compound; symmetry; case; functional; remark; result; lab value
GeSH2; Cm; -; vdW-DF3-opt2; -; calculated minimum direct band gap 2.638 eV; -
ordered InAs0.4Sb0.6; R3m; (11-20)-plane biaxial strain: +1.5%, cell clamped out of plane; r2SCAN0; -; calculated minimum direct band gap 0.362 eV; "unstrained InAs0.4Sb0.6 (alloy, F-43m): optical gap 0.1 eV (298 K, approximate composition of gap minimum; may be raised by Moss-Burstein shift, optical absorption)"
NaPS2; C2/c; -; HSE06; -; calculated minimum direct band gap 2.217 eV; -
MgZnSSe; R3m; at p = 0.5 GPa; HISS; -; calculated minimum direct band gap 3.209 eV; -
Ga6AlN7; I-4m2; -; evGW0@r2SCAN; -; calculated minimum direct band gap 3.397 eV; -
GaTe; Fmm2; -; r2SCAN+D4; -; calculated minimum direct band gap 1.181 eV; GaTe (P63/mmc): smallest direct gap 1.45 eV (film, optical transmission)
SnS2 (tin disulfide); R-3m; (0001)-plane biaxial strain: +1.6%, cell clamped out of plane; HSE06+D3(BJ); -; "calculated minimum direct band gap 2.519 eV; strain-induced change in total energy 6.167 meV per atom; ⟨σ∥⟩ (tension positive) 2.739 GPa"; unstrained SnS2 (P-3m1): smallest direct gap 2.88 eV (optical measurement)
Cs2MgGeCl6; Fm-3m; same cell size and shape as Cs2CdGeCl6; HSE12; -; calculated minimum direct band gap 4.687 eV; -
InGaSSe; R3m; -3% biaxial strain in the (0001) plane; r2SCAN+D3(BJ); -; calculated minimum direct band gap 1.575 eV; -
Ag2InGaF6; C2/m; on the lattice of Ag2AuGaF6; HSE06; -; calculated minimum direct band gap 2.738 eV; -
InAl5As3P3; P3m1; (0001)-plane biaxial strain: -3%, cell clamped out of plane; DD-r2SCANH; -; calculated minimum direct band gap 2.451 eV; -
BaCa2P2; P-3m1; uniaxial [11-20] strain of +1.5%; r²SCAN; -; calculated minimum direct band gap 1.827 eV; -
Cu2Ga2Se3Te; C2; -; LDA; doubtful: the gap is so narrow that the bands may be crossed or inverted; calculated minimum direct band gap 0.060 eV; -
Sr2GeO4 (strontium orthogermanate); P21/m; -; HSE06; -; "calculated minimum direct band gap 5.349 eV; energy difference ΔE with respect to the P21/c phase 62.92 meV per atom"; -
In6GaAlAs8; R3m; -; HSE06; -; calculated minimum direct band gap 0.510 eV; -
Zn2HfO4; C2/m; -; mBEEF; -; calculated minimum direct band gap 3.577 eV; -
SrBr3; P-1; -; TASK; -; calculated minimum direct band gap 2.323 eV; -
ordered AlAs0.5Sb0.5; Pmn21; at p = 4.5 GPa; HSE06; -; calculated minimum direct band gap 1.365 eV; -
GaAl2N3; Immm; at 4 GPa; HSE06; -; calculated minimum direct band gap 4.410 eV; GaAl2N3 (alloy, P63mc): band gap 4.87 eV (film, optical transmittance and reflectance)
CsNa2P; R-3m; -; r²SCAN; -; calculated minimum direct band gap 0.618 eV; -
HfPt2Se5Te; P3m1; -; rev-vdW-DF2; doubtful: the gap is so narrow that the bands may be crossed or inverted; calculated minimum direct band gap 0.685 eV; -
YSc4InN6; P3m1; -; r2SCAN+D3(BJ)-ATM; -; calculated minimum direct band gap 1.516 eV; -
BeZnSeTe; R3m; +4.5% strain along the [1-100] axis, no transverse cell relaxation; PBEsol+D3; -; calculated minimum direct band gap 1.052 eV; -
Rb2TeF4Br2; I4/mmm; -; SCAN0; -; calculated minimum direct band gap 3.904 eV; -